Simulation summary

cubic NaPd6SiSr (space group F-43m) | r2SCAN meta-GGA | calculated band gap: 0.00 eV
triclinic AsBr2La8S8SbSc8Se12 (space group P1), (10-1) surface plane | r2SCAN meta-GGA | surface energy: 0.61 J/m2
Cd2In2Te5 (space group P21) | r2SCAN+rVV10 | calculated band gap: 1.28 eV
triclinic Al10GaKS24Zn8 (space group P1) | derived from HSE06, and from the study of self-trapping (r2SCAN, with the carrier's self-interaction removed), with any spin-orbit correction | calculated band gap, with any spin-orbit shift, less the depth of the self-trapped hole's level: 1.94 eV
trigonal Na6S5Se (space group P31m) | G0W0 from r2SCAN, before the exciton | calculated band gap by G0W0, before the exciton: 2.94 eV
cubic Mg4Ru12W13 (space group I-43m), (100) surface plane | r2SCAN meta-GGA | surface energy: 2.59 J/m2
rhombohedral Al8C7Hf (space group R-3m), (10-14) surface plane | r2SCAN meta-GGA | surface energy: 1.67 J/m2
triclinic B6In5O18Os (space group P-1), (-211) surface plane, on: cation | r2SCAN meta-GGA | adsorption energy of CO on a metal or metalloid ion: -3.24 eV | adsorption energy of H2O on a metal or metalloid ion: -1.54 eV | adsorption energy of CO on a metal or metalloid ion less that of H2O: -1.70 eV
tetragonal IrMg2RuSi2 (space group P-4m2) | r2SCAN meta-GGA | formation energy: -0.61 eV/atom
BaLa3Ru7IrB8 (space group P-1) | r2SCAN meta-GGA | formation energy: -0.55 eV/atom
SbBr3 (space group Pnma) | HSE06 hybrid DFT | calculated least direct gap: 4.10 eV | calculated band gap with spin-orbit coupling: 3.72 eV
monoclinic PSSi2TaZr (space group P21/m) | r2SCAN meta-GGA | net magnetic moment: 0.00 μB/atom
rock-salt MgS (space group Fm-3m) | r2SCAN+rVV10 | density: 2.68 g/cm³ | energy above competing phases: -846 meV/atom | cohesive energy: 4.15 eV/atom; vs measured: density 2.7 g/cm³, cohesive energy 4.04 eV per atom (with the zero-point energy taken out)
tetragonal AlAuTe2 (space group I-42d), (110) surface plane | r2SCAN meta-GGA (remark: on (110), next to Au) | barrier to splitting gaseous H2 in r2SCAN: 0.78 eV | transition-state energy for splitting H2 in r2SCAN: 0.78 eV | energy of H2's fragments side by side in r2SCAN: 0.61 eV
magnesium metasilicate post-perovskite (space group Cmcm), neutral V_O, O-rich | r2SCAN meta-GGA | formation energy: 6.72 eV
Ba4Mo3O12(AsO4) (space group C2) | r2SCAN meta-GGA | volume: 16.6 Å³/atom
orthorhombic Ba2GaScSe5 (space group Cmc21) | r2SCAN meta-GGA | density: 5.07 g/cm³ | energy above competing phases: 4 meV/atom | cohesive energy: 4.47 eV/atom
BiInF8 (space group P-1) | HSE06+D3 | formation energy: -2.12 eV/atom
Ti3B4F2 (space group P-3m1) | r2SCAN meta-GGA | shear modulus: 60 GPa | Young's modulus: 144 GPa
BiAl(AsO3)(BO3) (space group P1) | r2SCAN meta-GGA | volume: 14.7 Å³/atom
PbCdRu2O7 (space group Imma), neutral O vacancy | r2SCAN meta-GGA | change of the net moment by a vacancy: 0.00 μB
trigonal C3LuO6Ti6 (space group P-31m) | r2SCAN meta-GGA | formation energy: -2.47 eV/atom
Mn3B (space group Cmcm), (112) surface | r2SCAN meta-GGA | work function: 4.34 eV
hexagonal N3NbTa2 (space group P-62m) | r2SCAN meta-GGA | bulk modulus: 323 GPa